Calculated properties

crystal & symmetry & case & theory & remark & result & measured \\
\hline
SrTiO3 & Pm & - & B3LYP & - & computed largest energy gap near the Fermi level 3.625 eV; computed E$_{gap}$ (HOMO-LUMO) 3.625 eV & SrTiO3 (perovskite): band gap 3.2 eV (approximate value) \\
fcc iridium & Fm$\bar{3}$m & (001) slab, d$_{slab}$ = 7.7 Å & optB86b-vdW & doubtful: it includes the strain energy of another functional's geometry & specific surface energy 3.34 J m-2 & - \\
Ag2ZnSiSe4 & I-4 & - & DFT-PBE & - & cell length a 6.005 angstrom; lattice constant c 11.04 angstrom; density 5.216 g/cc; mean nearest-neighbour distance 2.430 angstrom; min. internuclear distance 2.320 angstrom & - \\
Mg$_3$Sc & Pm$\bar{3}$m & (111) slab, d$_{slab}$ = 5.2 Å & revPBE & - & near-Fermi-level density of states (DOS, window half-width ≈ 0.2 eV) 1.312 states/eV per atom & - \\
Al$_4$HfZrC$_5$ & R3m & phosphorus-on-carbon substitution (site 4 of 5), substitution level 1/15 & DFT-r2SCAN & - & cell length a 3.357 angstrom; lattice constant c 41.63 angstrom; doped-site bond distance d$_{avg}$, averaged over the 5 nearest neighbours 2.288 angstrom; relative change in mean atomic volume 3.563 % & - \\
NaLiI6O16 & P-4 & - & PBE0 & doubtful: it includes the strain energy of another functional's geometry & energy relative to the composition-weighted average of NaI$_3$O$_8$ and LiI$_3$O$_8$ in their P$\bar{4}$ forms 5.068 meV per atom & - \\
Zn2SSe & Cm & (010) surface, 7.8 Å film & DFT-PBE & doubtful: it includes the strain energy of another functional's geometry & specific surface energy 0.44 J m-2 & - \\
MoCr$_2$Si$_6$ & C222 & neutral chromium on the molybdenum site, periodic cell with 36 atoms & DFT (LDA) & - & computed E$_{gap}$ (HOMO-LUMO) 0.184 eV & - \\
rock-salt potassium fluoride & - & (110) slab, d$_{slab}$ = 15.0 Å & DFT-PBEsol & - & E$_{vac}$ − E$_{CBM}$ 0.82 eV & - \\
ordered W$_{0.6}$Mo$_{0.4}$ & Fmmm & (010) slab, d$_{slab}$ = 9.0 Å & PW91 & - & near-Fermi-level density of states (DOS, window half-width ≈ 0.2 eV) 0.858 states/eV per atom & - \\
B2 iron rhodium & - & - & DFT-PBE & - & cell volume per atom 13.6 Å^3/atom & volume 13.41 Å³/atom (diffraction) \\
fcc copper & - & (001) slab, d$_{slab}$ = 14.3 Å & DFT-r2SCAN & - & WF 4.56 eV & work function 4.59 eV (fcc, single crystal, (001) face) \\